First-principles data

## Ca2Cu3Sb (R-3m)
r2SCAN+D3(BJ) results
volume: 18.7 Å³/atom

## Hf2ZrIn3 (Cmmm)
AM05 results
density of states within about 0.2 eV of the Fermi level: 0.668 states/eV per atom

## LaSc2Ga2 (I4/mmm)
LAK results
density of states within about 0.2 eV of the Fermi level: 0.703 states/eV per atom

## Al3BSb2As2 (Amm2)
DFT (PBEsol) results
longitudinal speed of sound in a polycrystal: 5.171 km/s
transverse speed of sound in a polycrystal: 2.891 km/s
elastic Debye temperature: 335.6 K

## carbon (Fd-3m), +3% shear strain between [110] and [001]
r2SCAN meta-GGA results
mean distance to the nearest neighbour: 1.523 Å
shortest distance from C to its first shell of neighbours: 1.523 Å
longest distance from C to its first shell of neighbours: 1.564 Å

## NbSi4GeC4 (Cm)
optB88-vdW results
density of states within about 0.2 eV of the Fermi level: 0.282 states/eV per atom

## CuNi4AlP (P4/mmm)
rVV10 results
formation energy: -0.42 eV/atom

## wurtzite ZnTe (P63mc), +3% biaxial strain in the (11-20) plane
MACE-MPA-0 (machine-learned potential) results
volume: 31.1 Å³/atom
observed: unstrained ZnTe (P63mc): volume 27.59 Å³/atom (diffraction)

## Mg3ZnO4 (P3m1), -2% uniaxial strain along [0001]
PET-MAD-S 1.6 (machine-learned potential) results
energy relative to the unstrained cell: 2.250 meV/atom
uniaxial stress, positive in tension: -3.016 GPa

## EuMoCoP2 (I-4m2)
r2SCAN meta-GGA results
remark: doubtful: it relaxed to a cell whose proportions differ from the given one's by over 8%
volume: 17.4 Å³/atom

## SnHg5Se5Te (P3m1)
DFT (PBEsol) results
density of states within about 0.4 eV of the Fermi level: 0.330 states/eV per atom
shear modulus (Hill average): 18.50 GPa
Young's modulus (Hill average): 50.76 GPa
elastic constant C11: 88.61 GPa
elastic constant C12: 56.81 GPa
elastic constant C13: 53.43 GPa

## InSiTe3 (P-31m)
HSE06+D3 results
volume: 31.4 Å³/atom

## RbKSb2S4 (C2), -0.8% biaxial strain in the (001) plane
PET-OMat-S+D3(BJ) (machine-learned potential) results
volume: 29.6 Å³/atom

## Ba2ZnCd (P4/mmm)
r2SCAN meta-GGA results
resistivity from phonons at 300 K (in the basal plane): 28.77 μΩ cm
resistivity from phonons at 300 K (along c): 27.62 μΩ cm
electron-phonon coupling constant λ: 0.516
electrons' mean free path at 300 K: 5.629 nm

## ZrWNb2 (Fm-3m)
HSE06 hybrid DFT results
calculated band gap: 0.00 eV

## NbW3CN3 (P3m1)
DFT (PBEsol) results
lowest optical phonon at the zone centre (negative if imaginary): 91.90 cm⁻¹
resistivity from phonons at 300 K (in the basal plane): 38.79 μΩ cm
resistivity from phonons at 300 K (along c): 36.92 μΩ cm
electron-phonon coupling constant λ: 0.966
electrons' mean free path at 300 K: 3.424 nm

## titanium(II) selenide (P6_3/mmc), +1% uniaxial strain along [0001], other dimensions held
DFT-LDA results
lowest optical phonon at the zone centre (negative if imaginary): 173.7 cm⁻¹

## HfTa2V3C6 (P4mm)
SCAN results
remark: doubtful: it includes the strain energy of another functional's geometry
formation energy: -0.57 eV/atom

## Mg3PbSe4 (I-42m)
r2SCAN+D3(BJ) results
formation energy: -1.16 eV/atom

## BaSr2Cd2O5 (C2/m)
DFT (PBEsol) results
remark: doubtful
hole mass (harmonic mean over directions): 1.461 m_e

## Sr2MoWO8 (I-4)
WC results
remark: doubtful: it includes the strain energy of another functional's geometry
energy of mixing from SrWO4 and SrMoO4 in the I41/a structure: 0.187 meV/atom

## MgAg2SiSe4 (Pmn2_1)
HSE06 hybrid DFT results
bulk modulus: 48 GPa

## Li3Ti3Ir3SnSi2 (Imm2)
PET-OMAD-S (machine-learned potential) results
lowest optical phonon at the zone centre (negative if imaginary): 83.13 cm⁻¹

## GeSiO4 (Cmmm), +3% shear strain between [001] and [100]
DFT (PBEsol) results
remark: without LO-TO splitting
highest zone-center phonon: 873 cm-1

## RuNiZnGa (F-43m)
r2SCAN meta-GGA results
lattice constant a: 5.864 Å
density: 9.712 g/cm³
mean distance to the nearest neighbour: 2.539 Å

## ZrNi6Al (P4/mmm)
DFT (PBEsol) results
formation energy: -0.47 eV/atom

## NaAuBaTeSe (P2)
r2SCAN meta-GGA results
lowest optical phonon at the zone centre (negative if imaginary): 37.14 cm⁻¹
mean electronic relative permittivity: 5.374
long-wavelength refractive index (mean over directions): 2.318

## Sc2AlIn (Fm-3m), on the lattice of Sc2ZnIn
HISS results
density of states within about 0.2 eV of the Fermi level: 0.388 states/eV per atom
mean Fermi velocity: 4.553 10⁵ m/s

## SrCa2Si (P4/mmm)
HSE06 hybrid DFT results
lowest optical phonon at the zone centre (negative if imaginary): 58.19 cm⁻¹

## KRbH2F4 (I422), at 8 GPa
r2SCAN+D3(BJ)-ATM results
volume: 12.0 Å³/atom

## CsKPdC2 (P3m1)
HSE06 hybrid DFT results
formation energy: -0.04 eV/atom

## MgZnS2 (I-42d), at 1 GPa
MACE-MPA-0 (machine-learned potential) results
volume: 21.3 Å³/atom